Simulation summary

* LaNiO6Br [P312]: BLYP (remark: not the ground state; doubtful) volume 14.0 Å³/atom
* BaSbH [P1], -1.5% biaxial strain in the (010) plane: PBEsol volume 27.2 Å³/atom
* 36H-SiC [P3m1]: PET-MAD-S 1.6+D3(BJ) (machine-learned potential) volume 10.2 Å³/atom [experimental value: volume = 10.33 Å³/atom (diffraction)]
* LiMnAs [P4/nmm]: PBEsol (remark: not the ground state) volume 13.3 Å³/atom